We ran r2SCAN+U on Ba2VO(PO4)2·H2O [Cm] and found that its ΔE_f is -2.65 eV atom⁻¹. When V5Mo3CrSn [Cm] is calculated with DFT-PBE, the ΔE_f is -0.06 eV atom⁻¹. When Si2O3(OH)2·3H2O [P1, triclinic] is calculated with r2SCAN+rVV10, the ΔE_f is -1.70 eV atom⁻¹. Experiment gives H4SiO4 (phase not stated) a formation enthalpy of -340.6 kcal/mol (298 K). We ran DFT (r2SCAN) on Lu3Ni2 [R-3] and found that its ΔE_f is -0.36 eV atom⁻¹. We ran DFT (r2SCAN) on IrPS [P213, cubic] and found that its ΔE_f is -0.87 eV atom⁻¹. We ran DFT-PBE on Ti9Sn2B2S6 [P-6m2, hexagonal] and found that its ΔE_f is -1.16 eV atom⁻¹. We ran DFT (r2SCAN) on SrZrO3 [R-3c, rhombohedral] and found that its ΔE_f is -3.58 eV atom⁻¹. In the lab, SrZrO3 (Pnma) shows a formation enthalpy of -1767.3 kJ/mol (298 K). We ran DFT (r2SCAN) on Ba9Sr11O20 [P4/mmm] and found that its ΔE_f is -2.85 eV atom⁻¹. We ran r2SCAN+rVV10 on pyrite-type SiP2 and found that its ΔE_f is -0.17 eV atom⁻¹. We ran hybrid DFT (HSE06) on Ba3Er2O6 [R-3c, rhombohedral] and found that its ΔE_f is -3.11 eV atom⁻¹. When NiBeSi [Pnma] is calculated with DFT (r2SCAN), the ΔE_f is -0.29 eV atom⁻¹. We ran HSE06+D3 on InBr3 [P63/mmc, hexagonal] and found that its ΔE_f is -0.78 eV atom⁻¹. Experiment gives InBr3 (C2/m) a formation enthalpy of -428.8 kJ/mol (at 298 K). We ran r2SCAN+rVV10 on NaSrSb [P-62m, hexagonal] and found that its ΔE_f is -1.03 eV atom⁻¹. When La9Ni2Te8 [R-3m, rhombohedral] is calculated with DFT (r2SCAN), the ΔE_f is -1.57 eV atom⁻¹. We ran r2SCAN+rVV10 on hydroxylborite (Mg3(BO3)(OH)3) and found that its ΔE_f is -2.33 eV atom⁻¹. We ran r2SCAN+rVV10 on Rb3LaI3Br3 [C2/c, monoclinic] and found that its ΔE_f is -1.93 eV atom⁻¹.